DFT results

crystal; symmetry; system; theory; remark; volume per atom [Å³/atom]; measured
Zn4As2S; P3m1; -; DFT (LDA); -; 22.1; -
trigonal ordered CuCl0.5Br0.5; P3m1; -; vdW-DF-C09; -; 20.9; -
AuAlV2O6; Pmm2; at 5 GPa; DFT-PBEsol; -; 10.9; -
WMoS4; P-6m2; -; GFN1-xTB (tight binding); doubtful: it relaxed to a cell whose proportions differ from the given one's by over 8%; 17.3; -
BaSrTi2O6; Pmm2; -1% biaxial strain in the (100) plane; PET-OMat-S+D3(BJ) (machine-learned potential); doubtful: the cell's symmetry or starting geometry may have kept it from a lower structure; 12.5; -
monoclinic MgZn2S3; Cm; Imm2-ordered; DFT (LDA); -; 19.7; -
rhombohedral AuInO2; R-3m; under uniaxial strain of -3% in the [11-20] direction; DFT (r2SCAN); -; 14.6; -
ZrWN2; P4/mmm; -; SevenNet-l3i5 (machine-learned potential); -; 11.4; -
cubic FeTe; Fm-3m; -; DFT-PBEsol; not the ground state; 18.9; FeTe (P63/mmc): volume = 17.67 Å³/atom (diffraction)
cubic S; Pm-3m; -; vdW-DF-C09; -; 16.9; S (Fddd): volume = 26.15 Å³/atom (293 K, diffraction)
trigonal CdZnSSe; P3m1; 1 GPa; Stillinger-Weber (force field); -; 23.4; -
hexagonal Ba2Ag2PAs; P-6m2; -; DFT-PBEsol; -; 25.9; -
monoclinic YInGaN3; C2/m; -; MACE-MPA-0 (machine-learned potential); -; 12.7; -
10H-ZnS; P63mc; -; PET-OMat-S (machine-learned potential); -; 20.2; volume = 19.76 Å³/atom (10-layer polytype, diffraction)
HgBa2CuO4; P4/mmm; -; DFT-PBEsol; -; 17.8; -
hexagonal InY6Li; P-6m2; -; PET-MAD-S 1.6 (machine-learned potential); -; 29.0; -